DFT results

Crystal & Space group & Method & Result & observed \\
\hline
YInN2 & R-3m, #166 & PET-OMat-S+D3(BJ) (machine-learned potential) & shear modulus (Hill average) 97.79 GPa; Young's modulus (Hill average) 244.5 GPa; elastic constant C11 310.6 GPa; elastic constant C12 102.5 GPa; elastic constant C13 87.40 GPa; elastic constant C33 293.4 GPa & - \\
cubic magnesium germanide & - & DFT-PBEsol & shear modulus (Hill average) 43.65 GPa; Young's modulus (Hill average) 102.9 GPa; elastic constant C11 113.7 GPa; elastic constant C12 23.22 GPa; elastic constant C44 42.64 GPa; highest zone-centre vibration of the computed cell 327.5 cm⁻¹ & shear modulus = 46.8 GPa (Voigt average from measured stiffnesses), C11 = 117.9 GPa (sound velocities), C12 = 23 GPa (sound velocities), C44 = 47 GPa (single crystal, 298 K, adiabatic) \\
In2PAs & P-4m2, #115 & DFT-PBEsol & shear modulus (Hill average) 28.74 GPa; Young's modulus (Hill average) 74.49 GPa; elastic constant C11 105.6 GPa; elastic constant C12 28.89 GPa; elastic constant C13 48.31 GPa; elastic constant C33 85.64 GPa & - \\
SrAl4 & Fmmm, #69 & PET-OMAD-S (machine-learned potential) & shear modulus (Hill average) 13.40 GPa; Young's modulus (Hill average) 37.02 GPa; Poisson's ratio (Hill average) 0.381; longitudinal speed of sound in a polycrystal 4.833 km/s; transverse speed of sound in a polycrystal 2.119 km/s; elastic Debye temperature 255.1 K & - \\
CuPt-ordered InGaP2 & R3m & PET-OMAD-S (machine-learned potential) & shear modulus (Hill average) 33.94 GPa; Young's modulus (Hill average) 87.67 GPa; elastic constant C11 119.9 GPa; elastic constant C12 46.47 GPa; elastic constant C13 40.24 GPa; elastic constant C33 137.5 GPa & - \\
Hg4TeS3 & P-43m & PET-OMAD-S (machine-learned potential) & shear modulus (Hill average) 13.99 GPa; Young's modulus (Hill average) 38.53 GPa; highest zone-centre vibration of the computed cell 246.8 cm⁻¹; energy of mixing from HgTe and HgS in the F-43m structure 22.64 meV/atom; Poisson's ratio (Hill average) 0.377; longitudinal speed of sound in a polycrystal 3.028 km/s & - \\
CaGaSnH & P3m1, #156 & DFT-PBEsol & shear modulus (Hill average) 33.02 GPa; Young's modulus (Hill average) 80.28 GPa; elastic constant C11 119.0 GPa; elastic constant C12 36.43 GPa; elastic constant C13 21.25 GPa & - \\
Sc3BPb & Pm-3m, #221 & PET-OMAD-S (machine-learned potential) & shear modulus (Hill average) 68.40 GPa; Young's modulus (Hill average) 159.7 GPa; elastic constant C11 191.8 GPa; elastic constant C12 24.18 GPa; elastic constant C44 59.70 GPa; Poisson's ratio (Hill average) 0.168 & - \\
KCaF3 & Pm-3m & DFT-PBEsol & shear modulus (Hill average) 26.85 GPa; Young's modulus (Hill average) 68.92 GPa; elastic constant C11 120.4 GPa; elastic constant C12 19.37 GPa; elastic constant C44 17.08 GPa & - \\
GaBPSb & P3m1 & PET-MAD-S 1.6 (machine-learned potential) & shear modulus (Hill average) 60.38 GPa; Young's modulus (Hill average) 147.5 GPa; elastic constant C11 181.5 GPa; elastic constant C12 52.06 GPa; elastic constant C13 25.75 GPa; elastic constant C33 225.8 GPa & - \\
In3GaN4 & P-4m2 & DFT-PBEsol & shear modulus (Hill average) 61.30 GPa; Young's modulus (Hill average) 161.2 GPa; elastic constant C11 246.9 GPa; elastic constant C12 64.03 GPa; elastic constant C13 123.0 GPa; elastic constant C33 195.7 GPa & - \\
LaSn2Pb & P4/mmm, #123 & PET-OMAD-S (machine-learned potential) & shear modulus (Hill average) 15.05 GPa; Young's modulus (Hill average) 41.27 GPa; highest zone-centre vibration of the computed cell 129.9 cm⁻¹; energy of mixing from LaPb3 and LaSn3 in the Pm-3m structure 0.666 meV/atom; Poisson's ratio (Hill average) 0.371; longitudinal speed of sound in a polycrystal 2.895 km/s & - \\
lithium indium diselenide (LiInSe2) & R-3m, #166 & DFT-PBE & shear modulus (Hill average) 28.97 GPa; Young's modulus (Hill average) 70.45 GPa; elastic constant C11 96.19 GPa; elastic constant C12 25.22 GPa; elastic constant C13 19.00 GPa & - \\
Sr5CaN2Bi2 & I4/mmm, #139 & PET-OMAD-S (machine-learned potential) & shear modulus (Hill average) 42.22 GPa; Young's modulus (Hill average) 98.35 GPa; highest zone-centre vibration of the computed cell 403.5 cm⁻¹; energy of mixing from Ca3NBi and Sr3NBi in the Pm-3m structure 8.351 meV/atom; Poisson's ratio (Hill average) 0.165; longitudinal speed of sound in a polycrystal 4.289 km/s & - \\
ScGaN2 & R-3m, #166 & DFT-PBEsol & shear modulus (Hill average) 105.9 GPa; Young's modulus (Hill average) 273.7 GPa; elastic constant C11 429.7 GPa; elastic constant C12 137.3 GPa; elastic constant C13 103.2 GPa & - \\
ZnO & F-43m & PET-OMAD-S (machine-learned potential) & shear modulus (Hill average) 38.53 GPa; Young's modulus (Hill average) 106.1 GPa; energy relative to the rocksalt structure -105.7 meV/atom; Poisson's ratio (Hill average) 0.376; longitudinal speed of sound in a polycrystal 5.824 km/s; transverse speed of sound in a polycrystal 2.593 km/s & ZnO (P63mc): shear modulus = 44.2 GPa, Young's modulus = 123.5 GPa (ceramic, pore-free), Poisson's ratio = 0.351 (ceramic, 298 K, 0.5% porosity), longitudinal speed of sound = 5.96 km/s (Voigt-Reuss-Hill average of measured elastic constants); ZnO (wurtzite, P63mc): transverse speed of sound = 2945 m/s \\
rhodium aluminide (RhAl) & P6_3/mmc, #194 & PET-OMAD-S (machine-learned potential) & shear modulus (Hill average) 63.65 GPa; Young's modulus (Hill average) 169.8 GPa; elastic constant C11 230.7 GPa; elastic constant C12 100.0 GPa; elastic constant C13 155.8 GPa; elastic constant C33 304.1 GPa & - \\
calcite-type sodium nitrate & - & DFT-PBEsol & shear modulus (Hill average) 13.93 GPa; Young's modulus (Hill average) 36.01 GPa; elastic constant C11 62.44 GPa; elastic constant C12 22.45 GPa; elastic constant C13 18.59 GPa & shear modulus = 12 GPa (nitratine, single crystal, 298 K, isotropic average), C11 = 56.81 GPa (ultrasonic), C12 = 18.9 GPa (nitratine, single crystal, 298 K), C13 = 17.96 GPa (ultrasonic) \\
CdZn2S2Se & I-4m2 & DFT (LDA) & shear modulus (Hill average) 27.67 GPa; Young's modulus (Hill average) 73.74 GPa; elastic constant C11 116.9 GPa; elastic constant C12 38.71 GPa; elastic constant C13 62.58 GPa & - \\
WGeC2 & P-4m2, #115 & MACE-MPA-0 (machine-learned potential) & shear modulus (Hill average) 65.15 GPa; Young's modulus (Hill average) 176.8 GPa; elastic constant C11 294.2 GPa; elastic constant C12 124.2 GPa; elastic constant C13 181.7 GPa; elastic constant C33 300.9 GPa & - \\
Na3AgBr4 & Pm-3m & PET-OMAD-S (machine-learned potential) & shear modulus (Hill average) 12.80 GPa; Young's modulus (Hill average) 33.60 GPa; highest zone-centre vibration of the computed cell 164.8 cm⁻¹; energy of mixing from AgBr and NaBr in the Fm-3m structure 5.226 meV/atom; Poisson's ratio (Hill average) 0.312; longitudinal speed of sound in a polycrystal 3.364 km/s & - \\
cubic gallium arsenide & - & DFT-PBEsol & shear modulus (Hill average) 43.06 GPa; Young's modulus (Hill average) 107.0 GPa; elastic constant C11 109.3 GPa; elastic constant C12 49.22 GPa; elastic constant C44 54.82 GPa & shear modulus = 47 GPa (polycrystal, 298 K), Young's modulus = 116 GPa, C11 = 119.04 GPa (β-ZnS type, single crystal, 298 K), C12 = 53.8 GPa (zincblende, 300 K, recommended value), C44 = 59.4 GPa (zincblende, single crystal, pure) \\
ScInGaN3 & P3m1, #156 & DFT-PBEsol & shear modulus (Hill average) 106.3 GPa; Young's modulus (Hill average) 271.6 GPa; elastic constant C11 377.5 GPa; elastic constant C12 139.3 GPa; elastic constant C13 101.0 GPa & - \\
GaAlNP & Pmm2 & PET-MAD-S 1.6 (machine-learned potential) & shear modulus (Hill average) 70.98 GPa; Young's modulus (Hill average) 178.7 GPa; Poisson's ratio (Hill average) 0.259; Vickers hardness (empirical estimate) 10.72 GPa; longitudinal speed of sound in a polycrystal 7.483 km/s; transverse speed of sound in a polycrystal 4.267 km/s & - \\